First-principles data

LDA (VWN) run on FeB-type TiSi (space group Pnma), +2% uniaxial strain along [001], other dimensions held finished: density of states within about 0.2 eV of the Fermi energy = 0.341 states/eV per atom
SevenNet-0 (machine-learned potential) run on MgCu3O4 (space group Cm) finished: min. optical phonon freq. at Γ (imag. as negative) = 57.64 1/cm
PBEsol run on InScO₃ (space group R3̄, rhombohedral) finished: atomic volume = 12.2 Å³ per atom
r2SCAN run on ZrTi₆N₇ (space group C2/m, monoclinic), +0.8% biaxial strain parallel to (001) finished: cell length a = 13.38 Å, length of lattice vector b = 3.058 Å, cell parameter along the c axis = 7.424 Å, crystallographic density D_x = 5.631 g/cc, average nearest-neighbor distance = 2.113 Å, shortest Ti–X distance (X in the first shell) = 2.069 Å
PET-MAD-S 1.6 (machine-learned potential) run on zincblende HgSe, -2.4% biaxial strain parallel to (111) finished: atomic volume = 29.1 Å³ per atom; vs lab value: unstrained HgSe (F-43m): volume 28.07 Å³/atom (diffraction)
LDA+U run on sarcopside-type Ni₃P₂O₈, pressure: 3 GPa finished: largest local magnetic moment (spin contribution) = 1.728 μB
GW (G0W0 from LDA) run on MgZnO2 (space group P3m1), -3% uniaxial strain along [0001] finished: calculated minimum vertical band gap = 3.775 eV; vs lab value: MgZnO2 (alloy, P63mc): band gap 4.5 eV (film)
PBEsol run on ZnTe finished: atomic volume = 27.8 Å³ per atom; vs lab value: volume 28.08 Å³/atom (diffraction)
PET-OMat-S (machine-learned potential) run on CaCu5-type YCu5 (space group P6/mmm), -1.5% biaxial strain in the (0001) plane finished: ΔE vs. the undeformed cell = 3.803 meV atom⁻¹, mean in-plane stress (negative in compression) = -2.824 GPa
r2SCAN run on In₃AlP₂As₂ (space group Pmm2, orthorhombic), Pm-ordered finished: calculated electronic band gap = 1.06 eV
PBEsol run on Mg₂SnSiN₄ (space group I4̄, tetragonal), +3% (001) biaxial strain, out-of-plane dimension fixed finished: average nearest-neighbor distance = 1.918 Å, shortest Mg–X distance (X in the first shell) = 2.128 Å, longest Mg bond length in the first coordination shell = 2.180 Å
LDA run on Cd₃ZnSeTe₃ (space group R3m, rhombohedral) (remark: doubtful: it includes the strain energy of another functional's geometry) finished: E_form = -0.36 eV per atom
MACE-MPA-0 (machine-learned potential) run on Mg₄CdZnAs₄ (space group Pm, monoclinic) finished: bulk modulus = 45 GPa
HSE06@PBE run on In₂SeS (space group R3m, rhombohedral), -0.75% biaxial strain parallel to (0001) finished: calculated electronic band gap = 1.13 eV
PET-MAD-S 1.6 (machine-learned potential) run on TaN (space group P6₃mc, hexagonal) finished: atomic volume = 12.9 Å³ per atom; vs lab value: TaN (P6/mmm): volume 11.31 Å³/atom (diffraction)
PBE+D4 run on Al2SeS (space group P-6m2) finished: C13 = 11.11 GPa, C33 = 41.60 GPa, C44 = 10.45 GPa